First-principles data

We ran BEEF-vdW on ZrGa [P4/mmm] and found that its cell volume per atom is 19.0 Å3/atom. Measurements on ZrGa (I41/amd) find a volume of 19.20 Å³/atom (diffraction). We ran WC on Ir2MgAl [P4/mmm] and found that its density of states within about 0.2 eV of the Fermi energy is 0.299 states/eV per atom and its ⟨vF⟩ is 7.991 10⁵ m/s.